Ca<sub>2</sub>SnO<sub>4</sub> (P2<sub>1</sub>/c, no. 14) by DFT (PBEsol) → average of the 4 shortest interatomic distances from the Sn site 1.997 Å
VNiSi (F-43m, no. 216) by r2SCAN meta-GGA → magnetic moment per atom 0.33 μ_B/atom
LiCr<sub>3</sub>O<sub>8</sub> (Pnnm, no. 58) by r2SCAN meta-GGA (remark: not the ground state) → atomic volume 11.6 A^3/atom
MgNiCr<sub>4</sub>O<sub>8</sub> (F-43m, no. 216), +3.6% biaxial strain parallel to (111), zero out-of-plane strain by DFT-LDA → magnetic moment per atom 0.91 μ_B/atom
Ti<sub>2</sub>InC MAX phase, at 3 GPa by CHGNet 0.3.0 (machine-learned potential) (remark: without LO-TO splitting) → highest phonon wavenumber at q = 0 (without LO–TO splitting) 456 cm⁻¹
Al7As4Sb3 (R3m), -0.5% biaxial strain in the (0001) plane by PET-OMAD-S (machine-learned potential) → E<sub>strain</sub> 0.504 meV per atom, avg. in-plane stress (+ = tension) -0.634 GPa
MoCrSi<sub>2</sub> (P2<sub>1</sub>, no. 4), under biaxial strain of -0.8% in the (100) plane by CHGNet 0.3.0 (machine-learned potential) → E<sub>strain</sub> 0.564 meV per atom, avg. in-plane stress (+ = tension) -0.848 GPa
MgZn3O4 (Pmm2), +0.8% uniaxial strain along [100] by PET-OMat-S+D3(BJ) (machine-learned potential) → atomic volume 12.1 A^3/atom
NiAs-type CrTe (P63/mmc), -1% biaxial strain in the (0001) plane by PET-OMat-S (machine-learned potential) (remark: not the ground state) → atomic volume 23.0 A^3/atom; vs lab value: unstrained CrTe (P63/mmc): volume = 21.31 Å³/atom (diffraction)
SiGe (P63/mmc) by DFT (PBEsol) → N(E) within ~0.2 eV of E<sub>F</sub> 0.364 states/eV per atom, energy per atom referenced to the Cm structure 250.2 meV per atom
WMn (R-3m, no. 166) by DFT (PBE) (remark: not the ground state; doubtful: it includes the strain energy of another functional's geometry) → energy per atom referenced to the Cmmm structure 247.3 meV per atom
TaMoW<sub>2</sub> (Pmmm, no. 47) by r2SCAN meta-GGA → calculated density 16.41 g/cc, average nearest-neighbor distance 2.760 Å, a 3.196 Å, b lattice parameter 4.500 Å, cell parameter along the c axis 4.537 Å, average of the 8 shortest interatomic distances from the Mo site 2.767 Å
HfNiPb (F-43m) by DFT (PBE) → calculated smallest direct gap 1.145 eV
CaCd<sub>2</sub>Sb<sub>2</sub> (P-3m1, no. 164) by GW (G0W0@PBE) (remark: doubtful: the step to a band edge, which was taken from another method's bands, may not hold here) → calculated band-gap energy 0.48 eV
YGa<sub>2</sub>AlN<sub>4</sub> (P2/m, no. 10) by DFT-LDA → lowest ω<sub>opt</sub>(Γ) (< 0 if imaginary) -86.79 cm⁻¹, mean clamped-ion dielectric constant 8.221, direction-averaged n(0) 2.867
Hf<sub>2</sub>PtGa (Pmmm, no. 47) by MACE-MPA-0 (machine-learned potential) → ΔH<sub>f</sub> -0.68 eV per atom